Simulation summary

formula & symmetry & theory & remark & atomic volume [Å³ per atom] & observed \\
\hline
monoclinic Co5Rh2Ni & Cm & SevenNet-l3i5 (machine-learned potential) & - & 12 & - \\
CsErS2 & R-3m & DFT (PBEsol) & - & 28 & - \\
cubic Li4HfTi3Rh4Pb4 & P-43m & r2SCAN meta-GGA & - & 16 & - \\
SnGe2SSe5 & Cm & PET-MAD-S 1.6+D3(BJ) (machine-learned potential) & - & 23 & - \\
tetragonal FrLiMgTe2 & I-4m2 & DFT (PBEsol) & - & 33 & - \\
monoclinic In2Al5GaTe3SeS4 & Cm & rVV10 & - & 27 & - \\
orthorhombic Ti3Ir & Immm & r2SCAN meta-GGA & - & 16 & Ti3Ir (Pm-3n): volume 15.64 Å³/atom (diffraction) \\
tetragonal YNbSi & I4/mmm & r2SCAN meta-GGA & - & 21 & - \\
monoclinic Nb4Pd4Si3Ge & Pm & PET-OMat-S (machine-learned potential) & - & 16 & - \\
tetragonal Y3CuZnAg & I4/mmm & HSEsol & - & 22 & - \\
orthorhombic Cs2AsPS6 & Imm2 & WC & - & 28 & - \\
orthorhombic Fe5Al3 & Cmmm & r2SCAN meta-GGA & doubtful: it relaxed to a cell whose proportions differ from the given one's by over 8% & 13 & - \\
Mn5Fe3Co4Sn2Si2 & I-42m & HSE06 hybrid DFT & doubtful: the cell isn't fully relaxed & 14 & - \\
tetragonal YZrBi & P4/nmm & DFT (PBEsol) & - & 26 & - \\
cubic Ga4BiSb3 & P-43m & DFT (PBEsol) & - & 29 & - \\
orthorhombic HfPtGe & Pnma & DFT (PBEsol) & - & 17 & - \\
c-titanium disulfide & - & DFT-LDA & - & 18 & TiS2 (C2/m): volume 39.12 Å³/atom (diffraction) \\
TlNi3O6 & C2/m & r2SCAN meta-GGA & - & 13 & - \\
orthorhombic Zr3TaSi2 & Fmm2 & DFT (PBEsol) & - & 18 & - \\
tetragonal CdSnSb2 & I-42d & PET-MAD-S 1.6 (machine-learned potential) & - & 35 & - \\
Y4Ni8AlGaGe6 & I-42m & DFT (PBEsol) & - & 15 & - \\
tetragonal BaCaZn & P4/mmm & r2SCAN meta-GGA & - & 37 & - \\
Cu3Ag & C2/m & r2SCAN meta-GGA & - & 13 & - \\
cubic potassium hexachloromanganate(IV) & Fm-3m & N12 & - & 26 & volume 24.92 Å³/atom (diffraction) \\
trigonal Fe2Al & P-3m1 & MACE-MPA-0 (machine-learned potential) & - & 12 & - \\
tetragonal Ta4NiPt & I422 & HSE06 hybrid DFT & - & 17 & - \\
monoclinic BaGdO2 & C2/m & DFT (PBEsol) & - & 17 & - \\
tetragonal cesium tin bromide & P4/mbm & MACE-MPA-0 (machine-learned potential) & - & 41 & - \\
tetragonal Cs2MgCl4 & I4/mmm & revPBE0 & - & 34 & Cs2MgCl4 (Pnma): volume 34.72 Å³/atom (diffraction) \\
rhombohedral Ra2AsI & R-3m & DFT (PBEsol) & - & 44 & - \\
ZnWS4 & C2/c & r2SCAN+rVV10 & - & 22 & - \\
rhombohedral BaSrCl4 & R-3m & HSE06 hybrid DFT & - & 31 & - \\